{"formula": "cubic cadmium(II) sulfide", "sg": "F-43m, #216", "xc": "DFT-r2SCAN", "average volume per atom [Å3/atom]": 25, "measured": "volume 24.81 Å³/atom (diffraction)"}
{"formula": "Zn3CdBi2P2N8", "sg": "P1, #1", "case": "on the lattice of Zn3CdIn2P2N8", "xc": "DFT-HSE06", "theoretical min. direct gap [eV]": 2.543}
{"formula": "WGe5C6", "sg": "C222", "xc": "DFT-r2SCAN", "average volume per atom [Å3/atom]": 12}
{"formula": "In2ZrF6", "sg": "C2/m, #12", "case": "-1% uniaxial strain along [100]", "xc": "DFT-r2SCAN", "remark": "without LO-TO splitting", "highest phonon wavenumber at q = 0 (without LO–TO splitting) [cm^-1]": 580}
{"formula": "AlInO2", "sg": "I4mm, #107", "case": "-2% uniaxial strain along [110]", "xc": "DFT-PBEsol", "remark": "without LO-TO splitting", "highest phonon wavenumber at q = 0 (without LO–TO splitting) [cm^-1]": 661}
{"formula": "PtFe2Ni", "sg": "R-3m, #166", "xc": "HSE03", "average volume per atom [Å3/atom]": 13}
{"formula": "Li2MgSnTe4", "sg": "P2/m, #10", "xc": "r²SCAN+SOC", "near-Fermi-level density of states (DOS, window half-width ≈ 0.2 eV) [states/eV per atom]": 0.373}
{"formula": "ZrAl2Ga", "sg": "P4/mmm, #123", "xc": "TPSS", "remark": "doubtful: it includes the strain energy of another functional's geometry", "E_f [eV/atom]": -0.5}